Simulation summary

formula  space group  method  formation energy [eV/atom]  lab value
millerite (NiS)  R3m, rhombohedral  r2SCAN-L  -0.42  formation enthalpy -82 kJ/mol (millerite, 298.15 K)
Ni3Sn4  C2/m  RPBE  -0.18  formation enthalpy -177.3 kJ/mol
Ta3N5  Cmcm  optB88-vdW  -1.24  formation enthalpy -849.8 kJ/mol (powder, high-temperature oxide melt drop solution calorimetry)
antifluorite Rb₂S  -  r2SCAN0  -1.24  formation enthalpy -1.25 eV/atom (298 K)
rock salt KCl  Fm3̄m, cubic  MS2  -2.10  formation enthalpy -436.7 kJ/mol (cubic)
orthorhombic FeSe₂  -  B3LYP  -0.21  formation enthalpy -108.7 kJ/mol (298 K)
delafossite CoPdO₂  -  PBE  -0.84  -
LaAgSb2  P4/nmm  r2SCAN0  -0.97  -
tetragonal Mn₇SiO₁₂  I4₁/acd, tetragonal  r2SCAN+U  -2.23  formation enthalpy -4261 kJ/mol (braunite, powder, 298.15 K, phase equilibrium with third-law analysis)
cubic Ho-Ir compound HoIr  Pm3̄m, cubic  BLYP  -1.02  formation enthalpy -161 kJ/mol (298 K, high temperature calorimetry)
mohite (Cu₂SnS₃)  -  r2SCAN0  -0.51  formation enthalpy -263.8 kJ/mol (powder, measured enthalpy of 2CuS + SnS reaction)
orthorhombic cesium magnesium tin selenide (Cs₂MgSn₃Se₈)  P2₁2₁2₁, orthorhombic  revPBE+D3  -0.71  -